Formula & Symmetry & System & Theory & Remark & Result & experiment \\
\hline
tetragonal Co$_2$LuSi$_2$ & I4/mmm, #139 & - & DFT-r2SCAN & - & atomic volume 13.9 Å3/atom & - \\
GdCr2Si2 & I4/mmm & - & DFT-r2SCAN & - & shear modulus G 69 GPa; Young's modulus 169 GPa & - \\
Li2FeSe2 & Ibam & - & r²SCAN+rVV10 & - & largest atomic magnetic moment 3.28 μB; magnetization 0.00 T; magnetic energy difference ΔE = E$_{other}$ − E$_{FM}$ (lowest-energy other order) -31 meV per magnetic atom & - \\
NaGeCl3 & R-3 & gap: G0W0, wavelength: 589, thickness: 500 & G0W0 from r²SCAN & - & calculated G0W0 band gap to which the spectrum is shifted 5.99 eV & - \\
hexagonal BaO & P6$_3$/mmc, #194 & - & DFT-HSE06 & - & calculated band gap 3.48 eV & BaO (rocksalt, Fm-3m): band gap 4.0 eV \\
tetragonal O$_4$RhV & I4$_1$md, #109 & - & DFT-r2SCAN & - & magnetic moment per atom 0.00 Bohr magnetons per atom & - \\
As2Se2S & P21/m & - & r²SCAN+rVV10 & - & atomic volume 23.5 Å3/atom & - \\
hexagonal NbSnZr & P6$_3$/mmc, #194 & - & DFT-r2SCAN & - & ΔE$_f$ -0.32 eV per atom & - \\
cubic EuPd$_2$Sb & Fm$\bar{3}$m, #225 & - & DFT-r2SCAN & - & magnetic moment per atom 0.00 Bohr magnetons per atom & - \\
HgGaI4 & P-1 & - & optB86b-vdW & - & atomic volume 38.1 Å3/atom & - \\
trigonal Al$_2$C$_2$Sr & P$\bar{3}$m1, #164 & - & DFT-HSE06 & - & atomic volume 14.0 Å3/atom & - \\
CsBaBr3 & R3c & - & r²SCAN+rVV10 & - & ΔE$_f$ -2.28 eV per atom & - \\
tetragonal Al$_2$LiNaTe$_4$ & I4, #79 & - & HSEsol & - & calculated minimum direct band gap 1.97 eV; mass per unit volume 4.42 g/cm³; energy relative to competing phases 51 meV/atom & - \\
K6Ca(NO3)8 & R3m & - & r²SCANh & - & atomic volume 15.4 Å3/atom & - \\
B1 BaS & - & - & r²SCAN+rVV10 & - & mass per unit volume 4.31 g/cm³; energy relative to competing phases -327 meV/atom; E$_{coh}$ per atom 5.10 eV per atom & density 4.3 g/cm³ (cubic, 293 K), cohesive energy 226 kcal/mol, or 4.9 eV per atom (298 K) \\
tetragonal Hf$_2$SSeSi$_2$ & P4/nmm, #129 & - & DFT-r2SCAN & - & B$_0$ 110 GPa & - \\
monoclinic AlLi$_2$O$_4$Sc & P2/m, #10 & - & DFT-r2SCAN & - & atomic volume 9.1 Å3/atom & - \\
ZrCl3 & Cmcm & - & r²SCAN+rVV10 & - & largest atomic magnetic moment 0.21 μB; magnetization 0.00 T; magnetic energy difference ΔE = E$_{other}$ − E$_{FM}$ (lowest-energy other order) -10 meV per magnetic atom & - \\
tetragonal Ba$_2$FeO$_6$Sn & P4/mmm, #123 & - & DFT-r2SCAN & the magnetic order is undecided & largest atomic magnetic moment 3.21 μB; magnetization 0.00 T; spin polarization ratio at the Fermi energy (absolute value) 0.0 %; magnetic energy difference ΔE = E$_{other}$ − E$_{FM}$ (lowest-energy other order) -4 meV per magnetic atom & - \\
Ca2CoFeO5 & Pnma & - & r²SCAN+U & - & ΔE$_f$ -2.29 eV per atom & - \\
tetragonal OsPtSi$_2$Th & P4/nmm, #129 & - & DFT-r2SCAN & - & atomic volume 17.6 Å3/atom & - \\
Fe2Co2B3P & P21/m & - & DFT-r2SCAN & - & magnetic moment per atom 0.00 Bohr magnetons per atom & - \\
cubic CoSSe & P2$_1$3, #198 & - & DFT-PBE & - & mass per unit volume 6.18 g/cm³; energy relative to competing phases 41 meV/atom; E$_{coh}$ per atom 3.87 eV per atom; total density of states (TDOS) at E$_F$ 0.35 per eV per atom & - \\
KPt3BiS2 & R-3m & - & r²SCAN+rVV10 & the magnetic order is undecided & magnetic moment per atom 0.00 Bohr magnetons per atom & - \\
tetragonal AgSbTe$_2$ & I$\bar{4}$2d, #122 & - & r²SCAN+rVV10 & - & atomic volume 26.8 Å3/atom & AgSbTe2 (P4/mmm): volume 27.91 Å³/atom (293 K, diffraction) \\
filled skutterudite LaRu4As12 & Im-3 & - & DFT-r2SCAN & - & ΔE$_f$ -0.56 eV per atom & - \\
rhombohedral Al$_2$Be$_3$EuO$_7$ & R3m, #160 & - & DFT-HSE06 & - & HSE06 band gap 3.24 eV & - \\
tetragonal BaLi$_2$Si$_2$ & I4/mmm, #139 & - & DFT-r2SCAN & - & ΔE$_f$ -0.34 eV per atom & - \\
triclinic Cl$_2$F$_2$O$_2$ & P1, #1 & - & diffusion Monte Carlo on cohesion (with LDA's fixed nodes, against r²SCAN+rVV10) & - & DMC correction to the cohesive energy -0.33 eV per atom & - \\
WCo5P3 & Amm2 & - & a learned potential, harmonic, on a structure that the potential relaxed and DFT didn't & - & MLIP-predicted lowest ω$_{opt}$(Γ) (< 0 if imaginary) 107 cm^-1; highest zone-centre mode wavenumber from an ML force field neglecting LO/TO splitting 494 cm^-1; lowest vibrational wavenumber among modes that double the unit cell (machine-learned force field, negative when imaginary) 62 cm^-1; wavenumber of the largest imaginary mode from a machine-learned force field (written as negative, 0 if absent) 0 cm^-1; upper limit of the phonon spectrum predicted by an ML potential 494 cm^-1; first moment of the normalised phonon DOS from a machine-learned potential 246 cm^-1 & - \\
Cr2SeS2 & P-1 & - & DFT-r2SCAN & - & ΔE$_f$ -0.97 eV per atom & - \\
Cu6NiS7 & P3m1 & - & DFT-r2SCAN & - & ΔE$_f$ -0.29 eV per atom & - \\